{"formula": "B₂Ba₂CaO₆", "sg": "R3̄m, no. 166", "xc": "r2SCAN meta-GGA", "largest phonon frequency in the Brillouin zone [cm^-1]": 1333, "frequency of the uppermost LO branch as q → 0 [cm^-1]": 1333, "average phonon frequency [cm^-1]": 442, "Debye temperature Θ_D based on the mean phonon frequency ⟨ω⟩ [K]": 849, "largest phonon band gap [cm^-1]": 267, "zero-point energy [meV/atom]": 82.3}
{"formula": "Ca₃Ge₃O₁₂Sc₂ garnet", "xc": "r2SCAN meta-GGA", "largest phonon frequency in the Brillouin zone [cm^-1]": 826, "average phonon frequency [cm^-1]": 380, "Debye temperature Θ_D based on the mean phonon frequency ⟨ω⟩ [K]": 728, "largest phonon band gap [cm^-1]": 113, "zero-point energy [meV/atom]": 70.6, "c_V(298 K) [J g⁻¹ K⁻¹]": 0.601}
{"formula": "tetragonal BaMoO₄", "measured": "Debye temperature 295 K (calorimetric, relaxation calorimetry at very low temperatures)", "xc": "r2SCAN meta-GGA", "largest phonon frequency in the Brillouin zone [cm^-1]": 912, "frequency of the uppermost LO branch as q → 0 [cm^-1]": 912, "average phonon frequency [cm^-1]": 342, "Debye temperature Θ_D based on the mean phonon frequency ⟨ω⟩ [K]": 657, "largest phonon band gap [cm^-1]": 408, "zero-point energy [meV/atom]": 63.7}
{"formula": "zinc beryllium telluride Zn₃BeTe₄", "sg": "P4̄3m, no. 215", "xc": "r2SCAN+rVV10", "largest phonon frequency in the Brillouin zone [cm^-1]": 431, "frequency of the uppermost LO branch as q → 0 [cm^-1]": 431, "average phonon frequency [cm^-1]": 163, "Debye temperature Θ_D based on the mean phonon frequency ⟨ω⟩ [K]": 313, "largest phonon band gap [cm^-1]": 196, "zero-point energy [meV/atom]": 30.4}
{"formula": "copper chromium selenide CuCr₅Se₈", "sg": "F4̄3m, no. 216", "xc": "r2SCAN meta-GGA", "largest phonon frequency in the Brillouin zone [cm^-1]": 274, "average phonon frequency [cm^-1]": 170, "Debye temperature Θ_D based on the mean phonon frequency ⟨ω⟩ [K]": 326, "largest phonon band gap [cm^-1]": 12, "zero-point energy [meV/atom]": 31.6, "c_V(298 K) [J g⁻¹ K⁻¹]": 0.343}
{"formula": "rock salt MnN", "sg": "Fm3̄m, no. 225", "xc": "r2SCAN meta-GGA", "largest phonon frequency in the Brillouin zone [cm^-1]": 552, "average phonon frequency [cm^-1]": 321, "Debye temperature Θ_D based on the mean phonon frequency ⟨ω⟩ [K]": 616, "largest phonon band gap [cm^-1]": 0, "zero-point energy [meV/atom]": 59.7, "c_V(298 K) [J g⁻¹ K⁻¹]": 0.586}
{"formula": "O₁₉Sb₆Sr₄", "sg": "I23, no. 197", "xc": "r2SCAN meta-GGA", "largest phonon frequency in the Brillouin zone [cm^-1]": 798, "average phonon frequency [cm^-1]": 368, "Debye temperature Θ_D based on the mean phonon frequency ⟨ω⟩ [K]": 706, "largest phonon band gap [cm^-1]": 31, "zero-point energy [meV/atom]": 68.5, "c_V(298 K) [J g⁻¹ K⁻¹]": 0.392}
{"formula": "HKO", "sg": "P2₁/c, no. 14", "xc": "r2SCAN meta-GGA", "largest phonon frequency in the Brillouin zone [cm^-1]": 3596, "frequency of the uppermost LO branch as q → 0 [cm^-1]": 3596, "average phonon frequency [cm^-1]": 692, "Debye temperature Θ_D based on the mean phonon frequency ⟨ω⟩ [K]": 1328, "largest phonon band gap [cm^-1]": 2494, "zero-point energy [meV/atom]": 128.7}
{"formula": "silver indium aluminum selenide Ag₂InAlSe₄", "sg": "I4̄, no. 82", "xc": "r2SCAN+rVV10", "largest phonon frequency in the Brillouin zone [cm^-1]": 369, "frequency of the uppermost LO branch as q → 0 [cm^-1]": 369, "average phonon frequency [cm^-1]": 147, "Debye temperature Θ_D based on the mean phonon frequency ⟨ω⟩ [K]": 283, "largest phonon band gap [cm^-1]": 109, "zero-point energy [meV/atom]": 27.4}
{"formula": "HgO2", "sg": "C2/m", "xc": "r2SCAN+rVV10", "largest phonon frequency in the Brillouin zone [cm^-1]": 876, "average phonon frequency [cm^-1]": 293, "Debye temperature Θ_D based on the mean phonon frequency ⟨ω⟩ [K]": 562, "largest phonon band gap [cm^-1]": 249, "zero-point energy [meV/atom]": 54.5, "c_V(298 K) [J g⁻¹ K⁻¹]": 0.260}
{"formula": "sodium iron arsenide NaFeAs", "sg": "P4/nmm, no. 129", "xc": "r2SCAN meta-GGA", "largest phonon frequency in the Brillouin zone [cm^-1]": 262, "average phonon frequency [cm^-1]": 167, "Debye temperature Θ_D based on the mean phonon frequency ⟨ω⟩ [K]": 321, "largest phonon band gap [cm^-1]": 0, "zero-point energy [meV/atom]": 31.1, "c_V(298 K) [J g⁻¹ K⁻¹]": 0.459}
{"formula": "GeTe₄Zn₂", "sg": "I4̄2m, no. 121", "xc": "r2SCAN+rVV10", "largest phonon frequency in the Brillouin zone [cm^-1]": 238, "frequency of the uppermost LO branch as q → 0 [cm^-1]": 233, "average phonon frequency [cm^-1]": 127, "Debye temperature Θ_D based on the mean phonon frequency ⟨ω⟩ [K]": 243, "largest phonon band gap [cm^-1]": 23, "zero-point energy [meV/atom]": 23.6}